Ta4Mo2Fe7 (R-3m) was studied in r²SCAN, where its volume per atom equals 14.0 A^3/atom. Within PBEsol, MnFe2B (Pnma) is found to have a bulk modulus K of 282 GPa. Zn3MoO6 (R3) was studied in AFQMC on cohesion (with the RPA's size correction), where its AFQMC cohesive energy equals 4.46 eV atom⁻¹ and its ratio of the correlation contribution to the total cohesive energy equals 52 %. ScGe3As5 (P3m1) was studied in r2SCAN+rVV10, where its heat of formation equals -0.34 eV atom⁻¹. AuRuF7 (P21/c) was studied in HSE06+D3, where its volume per atom equals 15.0 A^3/atom. V4SiAs4 (P21/m) was studied in r2SCAN+rVV10, where its volume per atom equals 15.1 A^3/atom. GeSe (Pm) was studied in HSE06, where its calculated E_g^dir equals 0.77 eV and its calculated E_g^SOC equals 0.51 eV. Experiment gives GeSe (Pnma) a smallest direct gap of 1.15 eV (single crystal, room-temperature absorption) and a band gap of 1.13 eV (single crystal, room-temperature absorption). B3O3N (Cm) was studied in r²SCAN, where its calculated density equals 2.12 g/cm³, its E_compound − E_competing phases equals 61 meV per atom and its crystal binding energy relative to isolated atoms equals 6.70 eV atom⁻¹. Co6B (Cmcm) was studied in r²SCAN, where its calculated density equals 8.59 g/cm³, its E_compound − E_competing phases equals 20 meV per atom, its crystal binding energy relative to isolated atoms equals 5.00 eV atom⁻¹ and its DOS(E_F) equals 0.76 per eV per atom. CoPN2 (Fdd2) was studied in r²SCAN, where its bulk modulus K equals 223 GPa. Ga3WN5 (Pca21) was studied in r²SCAN, where its heat of formation equals -0.48 eV atom⁻¹. Within r²SCAN, NbRe2Rh5 (Pmmn) is found to have a volume per atom of 14.2 A^3/atom.